First-principles data

1. Ba₂ScTaS₆(112̄0) surface in R3̄, rhombohedral, 14.1-Å-thick slab: HSE06 EA 4.73 eV
2. nantokite (cuprous chloride), (110) face, 3.8-Å-thick slab: r2SCAN+D3(BJ) ionization potential 4.80 eV
3. 1T-hafnium disulphide in P3̄m1, trigonal, nanosheet, N = 2 layers: PBEsol ionization potential 6.31 eV
4. NiS (nickel monosulfide) in P4₂/mmc, tetragonal, (101) face, 8.5-Å-thick slab: LDA ionization potential 5.29 eV
5. 2H-barium cobaltite in P6₃/mmc, hexagonal: PBEsol volume per atom 12.8 Å3/atom [measured: BaCoO3 (P-6m2): volume = 13.11 Å³/atom (diffraction)]
6. InGaS2 in R3m, sheet, 1 layer: PBEsol (remark: doubtful) ionization potential 6.52 eV
7. Cd3ZnS2Se2 in Cm: r2SCAN calculated electronic band gap 1.22 eV
8. Ag₂Cr₃Se₅STe in P31m, trigonal: r2SCAN total magnetic moment per atom 0.17 μB/atom
9. BN (boron nitride) in P6̄m2, hexagonal, nanosheet, N = 2 layers: vdW-DF-cx calculated electronic band gap 4.25 eV [measured: BN (P-6m2): optical gap = 5.83 eV (film, 1 layer, UV-vis absorption)]
10. In₄SbAs₃ in P4̄3m, cubic: PBE volume per atom 31.3 Å3/atom
11. Li₂CaSiO₄ (lithium calcium silicate) in I4̄2m, tetragonal, Ge substitutional on Si (Ge_{Si}), 1-in-4 replacement: HSE06 calculated largest Eg near the Fermi energy 6.821 eV, calculated occupied-unoccupied gap 6.821 eV
12. 2H-tungsten telluride, nanosheet, 1L nanosheet: rev-vdW-DF2 ionization potential 4.87 eV